Simulation summary

Calculations on Zr6FeIn5 (Immm, #71) with DFT (PBEsol) yield a magnetic moment of 0.1 μB/atom.
Calculations on Ti2NbTe4 (C2/m, #12) with DFT (PBEsol) yield a volume per atom of 23 Å3/atom.
With r²SCAN+rVV10, we obtain for Hf2VSe3Te3 (P3m1, #156) (fixed Hf2TaSe3Te3 cell) a magnetic moment of 0.1 μB/atom.
With MACE-MPA-0 (machine-learned potential), we obtain for Zr3Ga4 (Immm) (+0.5% biaxial strain in the (001) plane) an E_strain of 0.669 meV/atom and a mean biaxial stress (tension positive) of 1.128 GPa.
With r²SCAN+D3(BJ), we obtain for CS14 (R-3m) an orientationally averaged effective hole mass (harmonic average) of 2.545 m0 and a median ħω of optical transitions of 5.697 eV.
Calculations on Co2Ti3Ge4 (C2/m, #12) with PBEsol+DMFT yield a highest long-lived on-site d-electron moment in the paramagnetic (PM) phase of 0.194 μB, a highest instantaneous on-site magnetic moment of the d electrons of 1.654 μB and a quasi-particle mass in units of the bare band mass of 1.292.
With DFT (r2SCAN), we obtain for EuCo4P3 (P4/mmm, #123) (-1% biaxial strain parallel to (001)) a magnetic moment of 0.9 μB/atom.
With DFT (PBEsol), we obtain for MoCr3Al2C2 (P3m1) (+1% biaxial strain in the (10-10) plane, other dimensions held) a calculated electronic band gap of 0.0 eV.
With PET-OMat-S (machine-learned potential), we obtain for HfMn2As2 (I4/mmm, #139) (-0.5% biaxial strain parallel to (110)) a volume per atom of 15 Å3/atom.
With mBEEF, we obtain for W2FeB2 (P4/mbm, #127) (+1.5% [001] uniaxial strain) a mean density of states in a window of roughly ±0.2 eV centred on E_F of 0.407 states/eV per atom, a near-E_F spin polarization of -19.03 % and a largest atomic spin magnetic moment of 1.861 μB.
Calculations on MnPdO4 (C2/m, #12) with HSE06+D3(BJ) yield a magnetic moment of 0.5 μB/atom.
With DFT (PBEsol), we obtain for TaNi6Sb (P4/mmm, #123) a bulk modulus K of 211 GPa.
With MS-B86bl, we obtain for MnFe3Co3 (Fmm2, #42) (+2.4% [010] uniaxial strain) a mean density of states in a window of roughly ±0.2 eV centred on E_F of 0.652 states/eV per atom, a near-E_F spin polarization of -29.32 % and a largest atomic spin magnetic moment of 2.983 μB.
Calculations on AgCuAu2Sn2 (Immm, #71) (+2% [100] uniaxial strain) with DFT (r2SCAN) yield a maximum first-shell bond length around copper of 3.002 Å and an average Poisson strain of -0.726 %.
With DFT (r2SCAN), we obtain for Ba4SnGe3O12 (P1, #1) a volume per atom of 17 Å3/atom.
Calculations on TaPt2Se3Te3 (Cm, #8) (under 8 GPa pressure) with r²SCAN+D3(BJ) yield a volume per atom of 21 Å3/atom.
With PET-MAD-S 1.6 (machine-learned potential), we obtain for PbCdSe2 (C2/m, #12) a formation energy per atom of -0.7 eV/atom.
With GW (G₀W₀@HSE06), we obtain for BaPb2Te3 (P-3m1, #164) (ε_biax = +1% in the (0001) plane, all other strains zero) a calculated lowest direct bandgap of 1.967 eV and a median ħω of optical transitions of 3.566 eV.
Calculations on zinc-blende CdS (F-43m, #216) with hybrid DFT (HSE06) yield a cell parameter a of 5.886 Å, a volumetric mass density of 4.707 g/cc, a nearest-neighbor distance averaged over all atoms of 2.549 Å, a smallest first-neighbour distance of cadmium of 2.549 Å and a maximum first-shell bond length around cadmium of 2.549 Å. Experimentally, it has a = 5.832 Å (cubic, 300 K) and a density of 4.82 g/cm³ (cubic).
Calculations on Li6UO6 (R-3m, #166) (+3% [1-100] uniaxial strain) with DFT (r2SCAN) yield a static dielectric constant ε_0 of 7.
With hybrid DFT (HSE06), we obtain for BaZn2Bi2 (I4/mmm, #139) a calculated electronic band gap of 0.0 eV.
With LAK, we obtain for tetragonal BiOBr (P4/nmm) (-4.5% biaxial strain in the (001) plane) an E_onset (α = 10 μm⁻¹) of 4.495 eV, a R(589 nm) of 17.72 %, a real part of the complex refractive index at 589 nm of 2.454, an optical constant k at λ = 589 nm of 0.000, a real part of the complex refractive index at 193 nm of 2.451 and an optical constant k at λ = 193 nm of 2.158. As measured, BiOBr (layered BiOBr, P4/nmm) has a refractive index of 2.2 (nanostructure, at 1550 nm, in the basal plane, spectral ellipsometry).
With DFT (PBEsol), we obtain for B2 TiAu (Pm-3m, #221) (under 2.5 GPa pressure) (remark: doubtful) a magnetic moment of 0.3 μB/atom.
With DFT (PBEsol), we obtain for FrKAgAuTe2 (P3m1, #156) a formation energy per atom of -0.6 eV/atom.